Computed values

Formula	Space group	Case	Theory	Remark	Result	measured
InSe3	P1	Bi substituting for Se (site 6 of 6), 2.78% Bi	rVV10	doubtful	theoretical widest gap near the Fermi level 0.233 eV	-
AgAlS2	P3m1	Sb substituting for Ag, 1 in 9	r2SCAN+rVV10	-	theoretical widest gap near the Fermi level 0.722 eV; theoretical gap between filled and empty levels 0.283 eV	undoped AgAlS2 (I-42d): band gap 3.13 eV (single crystal, room-temperature gap)